## InAlN2 (P3m1, no. 156)
LAK results
volume per atom: 13.3 Å3/atom

## cubic BaTiO3 (Pm-3m)
DFT-PBE results
enthalpy of formation: -3.09 eV/atom
experimental value: BaTiO3 (P4mm): formation enthalpy -1659.8 kJ/mol (298 K)

## AuBeSb (P63mc, no. 186)
DFT-PBEsol results
elastic tensor component C33: 91.41 GPa
elastic tensor component C44: 18.34 GPa
Poisson's ratio from the Hill-averaged bulk and shear moduli: 0.347
vL (polycrystal): 3.353 km s⁻¹
S-wave velocity of the polycrystalline material: 1.623 km s⁻¹
Debye temperature (elastic): 201.4 K

## SrRuO3 (I4/mcm)
LAK results
remark: doubtful: it includes the strain energy of another functional's geometry
enthalpy of formation: -2.16 eV/atom

## β-moly disilicide
DFT-PBEsol results
B0: 222 GPa
experimental value: MoSi2 (tetragonal, I4/mmm): bulk modulus 191.8 GPa (about 95% dense, 5.991 g/cc)

## CdZnGe2O6 (R3, no. 146)
DFT-PBEsol results
calculated smallest direct gap: 2.041 eV

## Mo2S3Se (Pmn21, no. 31), (010) plane strained biaxially by +1.5%
optB88-vdW results
calculated band gap Eg: 0.52 eV
experimental value: Mo2S3Se (alloy, P63/mmc): optical gap 1.79 eV (1 layer, photoluminescence)

## Sr2SnPbO6 (P4mm, no. 99)
DFT-r2SCAN results
remark: doubtful: it includes the strain energy of another functional's geometry
energy per atom referenced to the Pmm2 structure: 0.57 meV per atom